Computed values

According to optB88-vdW, Al2Cu (No. 225) (at 20 GPa) has an atomic volume of 14 Å3/atom. Measurements on Al2Cu (I4/mcm) at ambient pressure find a volume of 14.96 Å³/atom (diffraction).
At the PBE level, cubic double perovskite O6Pb2SbSc (-1% biaxial strain in the (111) plane) (remark: doubtful: the cells may differ in a second way, such as a distortion that only some of them made, so their differences needn't come from the stated change) shows a strain energy of 1.058 meV per atom and a ⟨σ∥⟩ (tension positive) of -2.573 GPa.
At the r2SCAN level, a 2D form of S4TaW (+4.5% biaxial strain in its plane) shows a workfunction of 6.1 eV.
At the rev-vdW-DF2 level, SSeSn4Te6 (No. 156) (on the lattice of Mo4SSeTe6) shows a ⟨dNN⟩ of 2.935 Å and an average of the 6 shortest interatomic distances from the Sn site of 2.979 Å.
At the PET-OMat-S (machine-learned potential) level, CrNiB8 (C2/m) shows a bulk elastic modulus of 240 GPa.
According to PET-OMAD-S (machine-learned potential), CSi13 (No. 146) has a formation energy of 0.0 eV per atom.
At the B3PW91 level, ordered In0.5Al0.5P (No. 115) (-3% uniaxial strain along [001], other dimensions held) shows a calculated direct gap Eg,dir of 2.971 eV. When In0.5Al0.5P (zincblende random alloy, F-43m) is measured, the smallest direct gap is 2.6 eV (film, low-temperature optical absorption).
According to PBEsol, LiBaAs (P-6m2) (-2.4% biaxial strain in the (0001) plane) has a lowest zone-centre optic mode frequency (negative when imaginary) of 83.72 cm-1.
According to r2SCAN+D3(BJ)-ATM, GeSSe (No. 156) has a Hill shear modulus of 23.44 GPa, a Hill-averaged Young's modulus of 58.18 GPa, a C11 of 148.9 GPa, a C12 of 42.62 GPa and a C13 of 9.66 GPa.
According to PBE, FeTi (No. 221) has a calculated electronic band gap of 0.0 eV. In the lab, FeTi (Pm-3m) shows a band gap of 0 eV (CsCl type, a metal, no gap).
According to PBE+D3(BJ), alpha-OSn (No. 129) has a lowest zone-centre optic mode frequency (negative when imaginary) of 111.2 cm-1.
According to PBE+D3, BaAl4 (I4/mmm) (+3% biaxial strain in the (001) plane) has a N(E) within ~0.2 eV of EF of 0.316 states/eV per atom, a strain energy of 11.70 meV per atom and a ⟨σ∥⟩ (tension positive) of 2.337 GPa.